Simulation summary

Q: What does GGA-PBEsol give for thorium hexaboride (ThB$_6$) (Pm$\bar{3}$m)?
A: The volume per atom is 9.7 Å³/atom.
In the lab, it shows a volume of 9.94 Å³/atom (diffraction).

Task: estimate the GGA-PBE result for palladium diselenide (PdSe$_2$) (Pa$\bar{3}$).
Answer: volume per atom 20.5 Å³/atom
As measured, PdSe2 (Pbca) has a volume of 21.20 Å³/atom (diffraction).